Simulation summary

At the r2SCAN+D3(BJ) level, ZrVI6 (space group P-31m) (remark: not the ground state) shows a cell volume per atom of 38.0 Å³ per atom.
According to SevenNet-0 (machine-learned potential), Ni10PtFe (space group C2/m) (-0.8% uniaxial strain along [010]) has an energy relative to the unstrained structure of 0.234 meV per atom and a uniaxial stress (+ tensile, − compressive) of -0.817 GPa.
At the r2SCAN level, half-Heusler TiIrSb (space group F-43m) (-2.4% uniaxial strain along [110]) shows an energy relative to the unstrained structure of 6.809 meV per atom and a uniaxial stress (+ tensile, − compressive) of -4.560 GPa.
At the HSE06 level, CoAl7 (space group Fm-3m) (on the lattice of CoPd7) shows a net spin moment of 0.23 Bohr magnetons per atom.
According to TM, SnZn4Ge3N8 (space group P1) has a reciprocal of the direction-averaged inverse hole effective mass of 0.434 m₀.
At the HSE06 level, SnAu2Ba2 (space group Immm) (-3% biaxial strain in the (100) plane) shows a cell volume per atom of 29.5 Å³ per atom.
At the HSE06 level, Ag2ZrP2 (space group P-3m1) shows a lowest optical phonon frequency at Γ (imaginary shown as negative) of 72.96 cm-1.
According to MACE-MPA-0 (machine-learned potential), Al4GaPSb4 (space group R3m) (+3% biaxial strain in the (0001) plane, other dimensions held) has an energy relative to the unstrained structure of 19.30 meV per atom and an average in-plane normal stress (+ tensile, − compressive) of 3.441 GPa.
At the r2SCAN level, NiZrGe (space group Pnma) shows a theoretical band gap of 0.00 eV.
According to r2SCAN, Ca2OTe (space group P4/nmm) has a cell volume per atom of 23.1 Å³ per atom.
According to TASK, NiRhNb (space group P63/mmc) has a DOS near EF (about ±0.2 eV) of 0.493 states/eV per atom.
According to r2SCAN+D3(BJ), In2BiSbTe6 (space group Pm) has a lowest optical phonon frequency at Γ (imaginary shown as negative) of 33.30 cm-1.
At the r2SCAN+D3(BJ) level, PdSnSe4 (space group C2/m) shows a lowest optical phonon frequency at Γ (imaginary shown as negative) of 82.65 cm-1.
At the r2SCAN level, Heusler SnNi2Nb shows a cell volume per atom of 14.5 Å³ per atom. As measured, SnNi2Nb (Fm-3m) has a volume of 14.74 Å³/atom (diffraction).
According to PBEsol, Mg2Pb3S4Se (space group R3m) has an E_f of -0.71 eV per atom.
According to r2SCAN, Fe3O4 (space group Fd-3m) has a DOS near EF (about ±0.4 eV) of 0.477 states/eV per atom, a degree of spin polarisation around EF of -99.90 % and a maximum spin magnetic moment on a single atom of 3.962 Bohr magnetons. Experiment gives Fe3O4 (Fd-3m) an ordered moment of 3.82 μB (single crystal, for Fe, 298 K, A (tetrahedral) site, 1.2% Ti, room temperature uncertain).
At the DD-PBE0 level, h-BN (space group P63/mmc) (+4.5% shear strain between [0001] and [1-100]) shows a theoretical smallest valence-to-conduction band gap at the same k-point of 6.674 eV. Experiment gives BN (hexagonal layered, P63/mmc) a smallest direct gap of 6.36 eV (film, 300 K, photocurrent excitation spectroscopy).
At the vdW-DF-cx level, CaSiF6 (space group Fm-3m) shows an isotropic shear modulus μ (Hill approximation) of 25.73 GPa, a Hill-averaged Young's modulus of 68.09 GPa, an elastic constant C11 of 171.5 GPa, an elastic constant C12 of 10.53 GPa and an elastic constant C44 of 8.95 GPa.
At the HSEsol level, VAlNaO4 (space group I-4) shows a net spin moment of 0.14 Bohr magnetons per atom.
According to DD-r2SCANH, ZrSHCl (space group R3m) has a theoretical band gap of 3.36 eV.
According to HSE06+D3(BJ), GeSSe (space group P21/c) has a cell volume per atom of 24.8 Å³ per atom.
According to r2SCAN, SnPb2Se3 (space group Immm) has a lowest optical phonon frequency at Γ (imaginary shown as negative) of -61.55 cm-1.
At the HSE06 level, WPtBaO6 (space group P312) shows a cell volume per atom of 15.3 Å³ per atom.
According to r2SCAN-L, Os2SrO6 (space group P-31m) (+1% biaxial strain in the (0001) plane) has an energy relative to the unstrained structure of 1.959 meV per atom and an average in-plane normal stress (+ tensile, − compressive) of 2.658 GPa.
According to PET-OMat-S (machine-learned potential), Mn3FeB2 (space group Fmm2) (+1% biaxial strain in the (001) plane) has a lowest optical phonon frequency at Γ (imaginary shown as negative) of 177.2 cm-1.
According to PBEsol, MnGaSi (space group I4/mmm) (remark: without LO-TO splitting) has a maximum zone-center phonon frequency (no LO-TO splitting) of 462 cm-1.
At the MACE-MPA-0 (machine-learned potential) level, Cr3Sr2As2O2 (space group I-4m2) (at 8 GPa) shows a lowest optical phonon frequency at Γ (imaginary shown as negative) of -86.62 cm-1.
According to PBEsol, CuSbSe (space group Pmn21) has an intrinsic resistivity at 300 K of 36.8 μΩ cm.
At the r2SCAN level, GaAl4N5 (space group R3m) (at 4 GPa) (remark: without LO-TO splitting) shows a maximum zone-center phonon frequency (no LO-TO splitting) of 885 cm-1.
According to PBEsol, C15 Cr2Nb (space group Fd-3m) (remark: without LO-TO splitting) has a maximum zone-center phonon frequency (no LO-TO splitting) of 416 cm-1.
According to PBEsol, Al3InN2As2 (space group P3m1) has a DOS near EF (about ±0.2 eV) of 0.085 states/eV per atom, an isotropic shear modulus μ (Hill approximation) of 37.28 GPa, a Hill-averaged Young's modulus of 99.26 GPa, an elastic constant C11 of 139.8 GPa, an elastic constant C12 of 75.35 GPa and an elastic constant C13 of 65.98 GPa.
At the PET-OMAD-S (machine-learned potential) level, GaBiO3 (space group Pcca) (+1.2% uniaxial strain along [001]) shows an energy relative to the unstrained structure of 0.351 meV per atom and a uniaxial stress (+ tensile, − compressive) of 0.674 GPa.